ilmenite-type lithium tantalate by r²SCAN => volume 11.2 A^3/atom [expt.: LiTaO3 (R3c): volume = 10.56 Å³/atom (diffraction)]
BaSrHf2Pd4 [P4/mmm] by GGA-PBEsol => volume 21.6 A^3/atom
As2TeS2 [P21/c] by r²SCAN+rVV10 => volume 25.9 A^3/atom
aktashite (As4Cu6Hg3S12) by HSE => volume 20.8 A^3/atom [expt.: volume = 20.31 Å³/atom (diffraction)]
Li3Cu(C6H4O3N)4·4H2O [P1] by r²SCAN+D4 => volume 9.7 A^3/atom
gallium chromium telluride Ga2CrTe4 [P-3m1] by r²SCAN+rVV10 => volume 29.5 A^3/atom
thallium lead fluoride TlPbF3 [Pnma] by HSE => volume 21.1 A^3/atom
Rb5YBi4Te2Se8 [R-3m] by r²SCAN+rVV10 => volume 32.7 A^3/atom
wurtzite-derived Zn2SbN3 [Cmc21] by r²SCAN+rVV10 => volume 12.8 A^3/atom
intermetallic NiRu2Al3 [Pmma] by r²SCAN => volume 12.8 A^3/atom
Zn3SnMo4O16 [Cm] by r²SCAN => volume 14.2 A^3/atom
CsNbTeO6 [Imma] by r²SCAN => volume 15.3 A^3/atom
Y3Sc2Al3O12 garnet by r²SCAN => volume 11.7 A^3/atom [expt.: volume = 11.55 Å³/atom (diffraction)]
Fe2As (diiron arsenide) [P4/nmm] by r²SCAN => volume 14.0 A^3/atom [expt.: volume = 13.10 Å³/atom (diffraction)]
TlCd2O2(BO3) [P2/m] by r²SCAN => volume 12.8 A^3/atom
Cd15Ga16GeO16N16 [P1] by HSE => volume 13.4 A^3/atom
barium tin oxide Ba8SnO6 [Cmcm] by r²SCAN => volume 25.7 A^3/atom
F2MoO4Sn [P-1] by r²SCAN+rVV10 => volume 13.0 A^3/atom
Ni5O15Sb4 [P21] by HSE => volume 12.2 A^3/atom
AsTe2 [C2/m] by r²SCAN+rVV10 => volume 31.3 A^3/atom
Li4Mn2TiSnO8 [P2221] by r²SCAN+U => volume 10.0 A^3/atom
platinum silicide Pt2Si3 [Pnma] by r²SCAN => volume 16.0 A^3/atom
CoAl2O4 [Fd-3m] by HSE => volume 9.5 A^3/atom
intermetallic Hf2CoPb [P4/nmm] by r²SCAN => volume 21.1 A^3/atom
Zn3(BO3)2 (zinc orthoborate) [P-1] by r²SCAN => volume 9.9 A^3/atom [expt.: Zn3(BO3)2 (Cc): volume = 11.16 Å³/atom (diffraction)]
ClO12Sb4Tl2Y [R-3] by r²SCAN+rVV10 => volume 15.9 A^3/atom
potassium indium oxide KInO2 [P63/mmc] by r²SCAN => volume 14.5 A^3/atom
Ba2Ir4Al18H [Amm2], no spin by r²SCAN => volume 18.8 A^3/atom
B14Mg6O30S [R3] by r²SCAN => volume 9.0 A^3/atom
CsKAuTeCl [Cmc21] by r²SCAN => volume 35.8 A^3/atom
thallium tungsten telluride TlW3Te3 [P63/m] by r²SCAN+rVV10 => volume 26.1 A^3/atom
C19Hf26N13Ta4W2 [P4/mmm] by r²SCAN => volume 11.8 A^3/atom